Task: estimate the rigid-ion Morse (force field) result for ilmenite-type MnSnO3 (remark: not the ground state).
Answer: volume 12.2 Å³ per atom
In the lab, it shows a volume of 12.02 Å³/atom (diffraction).